Calculated properties

| Formula | Symmetry | System | Method | Remark | Result | experiment |
|---|---|---|---|---|---|---|
| CdZnO2 | P3m1 | - | SevenNet-0 (machine-learned potential) | - | formation energy from the elements -1.21 eV/atom | - |
| W$_{3}$Mo | R$\bar{3}$m | (0001) surface, film thickness 4.6 Å | EAM (force field) | - | E$_{surf}$ 3.20 J m-2 | - |
| WO2 | P63/mmc | - | PET-OMAD-S+D3(BJ) (machine-learned potential) | - | average volume per atom 11.4 Å³/atom | WO2 (P21/c): volume 11.09 Å³/atom (diffraction) |
| α-Ti | P63/mmc | (0001) surface, 4.6 Å film | DFT (LDA) | doubtful: it includes the strain energy of another functional's geometry | E$_{surf}$ 2.02 J m-2 | Ti (P63/mmc): mean surface energy 1.7 J/m² |
| TiTaSi$_{4}$ | C2/m | (100) surface, film thickness 6.8 Å | DFT (r2SCAN) | - | workfunction 4.38 eV | - |
| Zr$_{6}$CN$_{3}$ | R3 | - | DFT (PBE) | - | cell parameter a 5.680 Å; c lattice constant 15.83 Å | - |
| VPtNi | Imm2 | (010) surface, film thickness 5.5 Å | DFT (PBE) | - | E$_{surf}$ 2.75 J m-2 | - |
| Cu$_{2}$InGaO$_{4}$ | P$\bar{3}$m1 | (10$\bar{1}$0) surface, film thickness 8.2 Å | revPBE+D3(BJ) | - | E$_{vac}$ − E$_{VBM}$ 4.77 eV | - |
| Co$_{2}$NiSn$_{2}$S$_{2}$ | C2/m | - | DFT (PBE) | doubtful | average volume per atom 16.6 Å³/atom | - |
| Hf2TiSe6 | R-3 | sheet, 2 layers | DFT (PBE) | - | workfunction 5.26 eV | - |
| GaAlPAs | P3m1 | neutral As$_{\mathrm{i}}$, 36-atom host supercell | DFT (r2SCAN) | - | total spin moment m$_{s}$ of the cell 1 Bohr magnetons; maximum local spin moment 0.221 Bohr magnetons | - |
| ScGaN$_{2}$ | Pmmn | (010) surface, film thickness 6.7 Å | DFT (PBE) | - | calculated band gap 1.63 eV | - |